Calculated properties

According to PBE+D3, GaAl2PAs2 (space group I-4m2, #119) (+3% (001) biaxial strain) (remark: without LO-TO splitting) has a highest zone-center phonon of 395 cm⁻¹.

According to MACE-MPA-0 (machine-learned potential), CeGdCuO4 (space group Cmcm, #63) (remark: without LO-TO splitting) has a highest zone-center phonon of 528 cm⁻¹.

According to EAM (force field), MoTa3Co8 (space group P3m1, #156) (remark: without LO-TO splitting) has a highest zone-center phonon of 408 cm⁻¹.

According to PET-MAD-S 1.6 (machine-learned potential), Ge7Si5 (space group C2, #5) (remark: without LO-TO splitting) has a highest zone-center phonon of 460 cm⁻¹.

According to LDA, sodium hydride (space group Fm-3m, #225) (+1% (001) biaxial strain) (remark: without LO-TO splitting) has a highest zone-center phonon of 584 cm⁻¹. Measurements on unstrained NaH (Fm-3m) find a highest zone-centre phonon of 500.3 cm⁻¹ (powder, zone-centre TO phonon).

At the PBE level, 2H-copper indium oxide (space group P6_3/mmc, #194) (+3.6% (0001) biaxial strain) (remark: without LO-TO splitting) shows a highest zone-center phonon of 668 cm⁻¹. In experiments on unstrained CuInO2 (3-layer polytype, R-3m), the highest zone-centre phonon is 678 cm⁻¹ (powder, Raman).

At the PET-OMat-S (machine-learned potential) level, Y2ScAlO6 (space group Fm-3m, #225) (remark: without LO-TO splitting) shows a highest zone-center phonon of 858 cm⁻¹.

At the PBE level, wurtzite aluminum phosphide (space group P6_3mc, #186) (ε_biax = +2% in the (0001) plane, all other strains zero) (remark: without LO-TO splitting) shows a highest zone-center phonon of 410 cm⁻¹.

At the PBE level, CeOS (space group F-43m) (remark: without LO-TO splitting) shows a highest zone-center phonon of 292 cm⁻¹.

At the r2SCAN level, fluorite-type CoSi2 (space group Fm-3m) (-3% biaxial strain in the (001) plane) (remark: without LO-TO splitting) shows a highest zone-center phonon of 379 cm⁻¹.

At the PBEsol level, a sheet of TaSe2 (+2% biaxial strain in its plane) (remark: without LO-TO splitting) shows a highest zone-center phonon of 249 cm⁻¹.

At the PET-MAD-S 1.6 (machine-learned potential) level, Ga4AlAs5 (space group R3m, #160) (remark: without LO-TO splitting) shows a highest zone-center phonon of 374 cm⁻¹.